Task: estimate the hybrid DFT (HSE06) result for ordered CdSe0.8Te0.2 in #160 (+1% isotropic strain within the (11-20) plane).
Answer: length of lattice vector a 4.426 Å, lattice constant c 54.52 Å, ρ 5.470 g/cm^3, mean nearest-neighbor separation 2.687 Å, shortest bond length from Se to its first coordination sphere 2.666 Å and longest center-to-vertex distance in the Se coordination polyhedron 2.695 Å

Q: What does N12 give for Hf4TiV in #38?
A: The heat of formation is 0.11 eV/atom.

Task: estimate the r²SCAN+rVV10 result for Ni2Pd2Au3In2 in P-1 (P-1 order with 43% unlike pairs) (remark: doubtful: it includes the strain energy of another functional's geometry).
Answer: heat of formation -0.22 eV/atom

Q: What does SCAN+rVV10 give for Cd4SnSe5 in I-4 (on the lattice of Cd4ZnSe5)?
A: The effective mass of electrons is 0.51 m0.

Q: What does DFT (r2SCAN) give for MgAl2Se4 in #40?
A: The hole effective mass (harmonic mean over directions) is 0.851 m0 and the energy relative to the ordered I-4 structure is 38.56 meV atom⁻¹.

Task: estimate the DFT (r2SCAN) result for dititanium carbide in #164.
Answer: D(E) averaged from about 0.2 eV below to about 0.2 eV above EF 0.707 states/eV per atom and Fermi velocity averaged over the Fermi surface 2.711 10⁵ m/s

Q: What does SevenNet-0 (machine-learned potential) give for TiCu2 in #63 (uniaxial [001] strain of -0.75%)?
A: The energy relative to the unstrained structure is 0.207 meV atom⁻¹ and the uniaxial normal stress (compression negative) is -0.665 GPa.

Q: What does MACE-MPA-0 (machine-learned potential) give for Ga3Al2PSb4 in #160 (uniaxial [11-20] strain of -1.2%)?
A: The atomic volume is 28.0 Å^3/atom.

Q: What does PBE0 give for Sn2TiO4 in #135 (+4.5% biaxial (001) strain at constant perpendicular cell length)?
A: The computed VBM–CBM gap is 2.97 eV.
In experiments on unstrained Sn2TiO4 (P42/mbc), the band gap is 1.5 eV (powder, surface photovoltage spectroscopy).

Task: estimate the SevenNet-l3i5 (machine-learned potential) result for divanadium nitride in #136 (remark: without LO-TO splitting).
Answer: highest optical phonon frequency at Γ 536 cm⁻¹

Task: estimate the MACE-MPA-0 (machine-learned potential) result for ZrAu8 in #139.
Answer: elastic constant C44 31.93 GPa, Hill-averaged Poisson ratio 0.419, longitudinal sound speed in the polycrystalline material 3.090 km/s, transverse sound velocity vt of the polycrystalline aggregate 1.156 km/s and θD^el 147.9 K

Task: estimate the MACE-MPA-0 (machine-learned potential) result for InAl6As3Sb4 in R3m.
Answer: lowest zone-centre optic mode frequency (negative when imaginary) 25.99 cm⁻¹

Task: estimate the DFT (PBEsol) result for Pd10CdGaAs2 in #47.
Answer: heat of formation -0.45 eV/atom

Task: estimate the OFR2 result for 2H-tantalum(IV) sulfide in #194.
Answer: D(E) averaged from about 0.2 eV below to about 0.2 eV above EF 0.791 states/eV per atom

Q: What does MACE-MPA-0 (machine-learned potential) give for BaNbAs2O8 in P-3m1?
A: The lowest zone-centre optic mode frequency (negative when imaginary) is -80.81 cm⁻¹.

Q: What does PET-OMat-S (machine-learned potential) give for Sn5CdTe6 in C2/m?
A: The heat of formation is -0.30 eV/atom.